First-principles data

Q: What does r2SCAN+rVV10 give for ZrAsF (P213)?
A: The volume is 18 Å³/atom.

Task: estimate the hybrid DFT (HSE06) result for BiGdO3 (Cc).
Answer: calculated band gap 2.8 eV
In the lab, BiGdO3 (fluorite-type cubic, Fm-3m) shows a band gap of 2.25 eV (powder, UV-Vis diffuse reflectance).

Q: What does DFT (r2SCAN) give for YMnScAlO6 (P31m)?
A: The density is 4.60 g/cm³, the energy above competing phases is 47 meV/atom and the cohesive energy is 6.48 eV/atom.

Task: estimate the DFT (r2SCAN) result for NiSrF6 (R-3).
Answer: bulk modulus 56 GPa